Simulation summary

hexagonal Al5Rh2 in P6_3/mmc, no. 194, +1% biaxial strain in the (10-10) plane
functional: PBEsol
electronic DOS in a window of about ±0.4 eV centered on the Fermi energy: 0.176 states/eV per atom
strain energy: 2.548 meV per atom
mean in-plane stress (negative in compression): 2.714 GPa

L10 PtPd in P4/mmm
functional: PET-OMAD-S (machine-learned potential)
bulk modulus B: 238 GPa

tetragonal Sn4PbS5 in I4/mmm, no. 139
functional: PET-OMAD-S (machine-learned potential)
bulk modulus B: 60 GPa

trigonal MoSnS2Se2 in P3m1, no. 156
functional: PBE+D3(BJ)
volume: 20.8 A^3/atom

Na2La2Ti3O10 in I4/mmm, at 2 GPa
functional: r2SCAN
remark: doubtful
hole effective mass mh* harmonically averaged over directions: 1.555 m_e

hexagonal Mo3W2NbS6Se6 in P-62m, no. 189, -3% uniaxial strain along [0001]
functional: GFN1-xTB (tight binding)
remark: doubtful: it relaxed to a cell whose proportions differ from the given one's by over 8%
electronic DOS in a window of about ±0.4 eV centered on the Fermi energy: 0.287 states/eV per atom
strain energy: 5.093 meV per atom
uniaxial stress σ (positive in tension): -3.314 GPa

trigonal WGeSi2O8 in P3m1, no. 156
functional: PET-OMAD-S (machine-learned potential)
volume: 21.5 A^3/atom

In2GaAsSb2 in P3m1, at 3 GPa
functional: RPBE
frequency of the lowest Γ-point optical mode (negative values denote imaginary frequencies): 31.76 cm⁻¹

rock-salt mercury telluride
functional: PET-OMat-S (machine-learned potential)
volume: 29.1 A^3/atom
observed: HgTe (F-43m): volume 33.85 Å³/atom (diffraction)

1T-titanium diselenide in P-3m1, no. 164, +0.75% biaxial strain in the (0001) plane
functional: PBE+D3(BJ)
unit-cell parameter a: 3.508 Å
c lattice constant: 5.835 Å
ρ_calc: 5.497 g cm⁻³
nearest-neighbor distance averaged over all atoms: 2.546 Å
shortest Ti–neighbor distance in the first coordination shell: 2.546 Å
longest Ti bond length in the first coordination shell: 2.546 Å
observed: unstrained TiSe2 (CdI2 type, P-3m1): a = 3.548, c = 5.998 Å; unstrained TiSe2 (hexagonal, P-3m1): density 5.26 g/cm³

Ni5Au7AgIn3 in Amm2
functional: PBEsol
E_form: -0.01 eV atom⁻¹

rhombohedral BiNaO2 in R-3m, no. 166
functional: PBEsol
average electron effective mass: 0.33 m_e

Hg2MgSTe2 in Imm2, +1% uniaxial strain along [100]
functional: HSE03
calculated smallest valence-to-conduction band gap at the same k-point: 0.573 eV

tetragonal Ni3Pd3Mn2 in P-4m2, no. 115
functional: MACE-MPA-0 (machine-learned potential)
elastic stiffness constant C44: 93.15 GPa
Poisson's ratio (Voigt–Reuss–Hill average): 0.309
polycrystalline longitudinal sound velocity: 5.161 km/s
vt (polycrystal): 2.715 km/s
θD from elastic constants: 380.1 K

Ga5AlN6 in Cm
functional: SevenNet-l3i5 (machine-learned potential)
volume: 11.6 A^3/atom

hexagonal cobalt(II) selenide in P6_3/mmc, no. 194, on the lattice of TiSe
functional: revPBE
net spin moment: 0.67 μB per atom

monoclinic YIn3Sc4N8 in Pm, no. 6, -0.8% biaxial strain in the (001) plane
functional: PBEsol
hole effective mass mh* harmonically averaged over directions: 0.593 m_e
strain energy: 2.241 meV per atom
mean in-plane stress (negative in compression): -3.520 GPa

MgCd2S2Se in P3m1
functional: PBE
volume: 26.3 A^3/atom

wurtzite SiGe in P63mc, +1.2% uniaxial strain along [11-20]
functional: r2SCAN
strain energy: 1.517 meV per atom
uniaxial stress σ (positive in tension): 1.925 GPa

trigonal HgCd3Se3Te in P3m1, no. 156
functional: PBEsol
elastic stiffness constant C44: 12.17 GPa
Poisson's ratio (Voigt–Reuss–Hill average): 0.370
polycrystalline longitudinal sound velocity: 3.272 km/s
vt (polycrystal): 1.488 km/s
θD from elastic constants: 161.0 K

Hf3S5Se, sheet, +1.5% biaxial strain in its plane
functional: PBEsol
frequency of the lowest Γ-point optical mode (negative values denote imaginary frequencies): 51.11 cm⁻¹

hexagonal AlMn6BSb in P-6, no. 174, no spin
functional: SCAN
electronic DOS in a window of about ±0.2 eV centered on the Fermi energy: 1.803 states/eV per atom

HfTiN2 in P4/mmm, +0.8% uniaxial strain along [110]
functional: PBEsol
avg. transverse strain εT: -0.113 %

orthorhombic cobalt monophosphide in Pnma, no. 62
functional: PBE
calculated bandgap: 0.00 eV

monoclinic GaInSTe in Pm, no. 6, +0.8% biaxial strain in the (001) plane
functional: PBE
remark: doubtful
hole effective mass mh* harmonically averaged over directions: 1.309 m_e

tetragonal RhCo in P4/mmm, no. 123
functional: PBEsol
net spin moment: 0.92 μB per atom

rhombohedral GaBPSb in R3m, no. 160
functional: PET-OMat-S (machine-learned potential)
remark: doubtful: it includes the strain energy of another functional's geometry
E_form: 0.03 eV atom⁻¹

hexagonal potassium iodide in P6_3/mmc, no. 194, at 2 GPa
functional: PBE
calculated bandgap: 4.05 eV
observed: KI (rocksalt, Fm-3m) at ambient pressure: band gap 6.2 eV

h-boron nitride, -1% uniaxial strain along [11-20]
functional: LDA
calculated smallest valence-to-conduction band gap at the same k-point: 3.449 eV
observed: BN (hexagonal (h-BN), P63/mmc): smallest direct gap 6.4 eV (film, 300 K, photocurrent spectroscopy)

W3MoS8 in P-6m2, -0.5% uniaxial strain along [1-100]
functional: PBE+D3(BJ)
frequency of the lowest Γ-point optical mode (negative values denote imaginary frequencies): 20.46 cm⁻¹

orthorhombic NiPtPdMn in Pmmm, no. 47
functional: MACE-MPA-0 (machine-learned potential)
polycrystalline shear modulus in the Voigt-Reuss-Hill approximation: 72.77 GPa
Young's modulus E in the Hill approximation: 191.4 GPa
Poisson's ratio (Voigt–Reuss–Hill average): 0.315
polycrystalline longitudinal sound velocity: 4.683 km/s
vt (polycrystal): 2.434 km/s
θD from elastic constants: 336.2 K

rock-salt zirconium nitride, +2% uniaxial strain along [111]
functional: PBE
electronic DOS in a window of about ±0.2 eV centered on the Fermi energy: 0.335 states/eV per atom
average Fermi velocity: 9.987 10⁵ m/s
strain energy: 4.851 meV per atom
uniaxial stress σ (positive in tension): 6.152 GPa